DFT results

According to DFT-HSE06, trigonal scandium copper gallium oxide (ScCu2GaO4) (P-3m1, no. 164) (+0.75% biaxial strain in the (0001) plane) has a calculated smallest direct gap of 3.539 eV.
At the evGW@r2SCAN level, In3AlSb4 (Pmm2) shows a calculated smallest direct gap of 0.814 eV.
At the WC level, rhombohedral barium strontium niobium oxide (Ba2SrNb2O8) (R-3m, no. 166) shows a calculated smallest direct gap of 4.411 eV.
According to DFT-HSE06, tetragonal K2Li2SSe (P4mm, no. 99) has a calculated smallest direct gap of 3.820 eV.
At the DFT-HSE06 level, rhombohedral potassium rubidium thallium chloride (KRb2TlCl6) (R-3, no. 148) shows a calculated smallest direct gap of 3.874 eV, a hole mass (harmonic mean over directions) of 2.435 m_e, a shear modulus (Hill average) of 4.39 GPa, a Young's modulus (Hill average) of 11.96 GPa, a Poisson's ratio (Hill average) of 0.363 and a longitudinal speed of sound in a polycrystal of 2.567 km/s.
According to DFT-HSE06, monoclinic tin tantalum niobium oxide (Sn2TaNbO7) (Cm, no. 8) (+3% uniaxial strain along [001]) has a calculated smallest direct gap of 2.819 eV.
At the DFT-HSE06 level, Cd4HgSSe4 (R3m) (+1.6% biaxial strain in the (0001) plane) shows a calculated smallest direct gap of 0.937 eV, an energy relative to the unstrained cell of 4.038 meV/atom and a mean in-plane stress, positive in tension of 1.410 GPa.
At the DFT-HSE06 level, hexagonal molybdenum dinitride (P-6m2, no. 187) (at 2.5 GPa) shows a calculated smallest direct gap of 1.794 eV.
At the DFT-r2SCAN level, tetragonal potassium sodium telluride (KNa3Te2) (P-4m2, no. 115) shows a calculated smallest direct gap of 2.566 eV.
According to LC-ωPBE, LiInGeF6 (P312) has a calculated smallest direct gap of 10.16 eV, a shear modulus (Hill average) of 10.39 GPa, a Young's modulus (Hill average) of 27.60 GPa, an elastic constant C11 of 46.00 GPa, an elastic constant C12 of 20.53 GPa and an elastic constant C13 of 16.08 GPa.
At the GAM level, AgAlO2 (P63/mmc) shows a calculated smallest direct gap of 2.192 eV.
At the HSE06+D3(BJ) level, monoclinic bismuth scandium selenide (BiSc3Se6) (Pm, no. 6) shows a calculated smallest direct gap of 2.014 eV and a hole mass (harmonic mean over directions) of 0.774 m_e.
According to DFT-HSE06, tetragonal beryllium oxide (I4/m, no. 87) (+3% biaxial strain in the (001) plane) has a calculated smallest direct gap of 7.894 eV. Experimentally, unstrained BeO (P63mc) has a band gap of 10.6 eV.
According to DFT-HSE06, rhombohedral AlB4P5 (R3m, no. 160) (remark: doubtful) has a calculated smallest direct gap of 2.032 eV.
According to DFT-HSE06, rhombohedral sodium yttrium indium bromide (NaYIn2Br6) (R3, no. 146) has a calculated smallest direct gap of 4.337 eV.
According to DFT-HSE06, tetragonal aluminum antimonide (P4_2/mnm, no. 136) (-1.5% uniaxial strain along [110]) has a calculated smallest direct gap of 1.388 eV, an energy relative to the unstrained cell of 1.197 meV/atom and a uniaxial stress, positive in tension of -0.803 GPa. In experiments on unstrained AlSb (F-43m), the smallest direct gap is 2.3 eV.